Within DFT-r2SCAN, DyScHg2 in Fm-3m, no. 225 is found to have a mean atomic volume of 23 Å³ per atom. SiAs2Te4 in R-3m, no. 166 was studied in r²SCAN+D4, where its bulk modulus K equals 37 GPa. Within MPB, on r²SCAN with the gap of HSE06, AgGaP2Se6 in P-31c, no. 163 (remark: the shortest wavelength that was tried) is found to have a short-wavelength limit of anomalous group-velocity dispersion in a waveguide of 1001 nm. Ba2SnSbO6 in P4/mmm, no. 123 was studied in r²SCAN+rVV10, where its reflectance difference between polarizations at 633 nm equals 4 points, its imaginary part of the interband dielectric function averaged over 800–2500 nm equals 5.0, its average C_abs/V of a small sphere in water (λ = 700–1350 nm) equals 13.8 μm² per μm³ and its average C_abs/V of a small sphere in water (λ = 400–700 nm) equals 12.9 μm² per μm³. SiO2 in Fdd2, no. 43 was studied in DFT-r2SCAN, where its dh equals 0.8 pC/N, its algebraically smallest principal piezoelectric strain constant under a polar-axis field equals -0.5 pC/N, its largest shear piezoelectric strain constant equals 3.9 pC/N and its maximum thickness-shear electromechanical coupling coefficient k² equals 1.5 %. LiCdGa in Pnma, no. 62 was studied in DFT-r2SCAN, where its mean atomic volume equals 18 Å³ per atom. Within DFT-r2SCAN, La2Zr3O9 in P-1, no. 2 (remark: without LO-TO splitting) is found to have a maximum zone-center phonon frequency (no LO-TO splitting) of 742 cm⁻¹. Within DFT-r2SCAN, CaSc4B4ON2 in P-3m1, no. 164 is found to have a mean atomic volume of 11 Å³ per atom. Sc2O2S in P63/mmc was studied in r²SCAN, harmonic, where its lowest optical phonon frequency ω_opt(Γ) in r2SCAN (< 0 if imaginary) equals 99 cm⁻¹, its max. phonon frequency at q = 0 (r2SCAN, without NAC) equals 623 cm⁻¹, its min. cell-doubling phonon freq. (r2SCAN, imaginary as negative) equals 61 cm⁻¹, its r2SCAN most negative phonon frequency (0 if no imaginary modes) equals 0 cm⁻¹, its maximum phonon frequency (r2SCAN) equals 623 cm⁻¹ and its r²SCAN mean phonon frequency equals 334 cm⁻¹. Within r²SCAN+rVV10, SnSbSe in P3m1 is found to have a density ρ of 6.14 g/cm^3, a signed distance to the hull of all other phases (positive above) of 45 meV atom⁻¹ and a cohesive energy of 3.26 eV atom⁻¹. TaON in Pca21, no. 29 was studied in DFT-HSE06, where its calculated Eg (direct) equals 3.54 eV. As measured, TaON (C2/m) has a smallest direct gap of 2.59 eV (powder, optical). Within DFT-r2SCAN, ZrGe2O6 in P42/mnm, no. 136 (temperature: 300) is found to have a κL along the highest-κ direction at 300 K (r2SCAN, BTE) of 10.81 W m-1 K-1, a Tr(κL)/3 of the isotopically pure material at 300 K (BTE, r2SCAN functional) of 9.84 W m-1 K-1, a four-phonon contribution to the total scattering rate of heat-carrying phonons at 300 K (BTE, r2SCAN) of 4.0 %, a cutoff MFP giving half of the total lattice thermal conductivity at 300 K by the BTE with the r2SCAN meta-GGA of 14.2 nm, a κph,a (300 K, r2SCAN BTE) of 9.07 W m-1 K-1 and a component of the lattice thermal conductivity tensor along b at 300 K (DFT-r2SCAN, BTE) of 9.07 W m-1 K-1.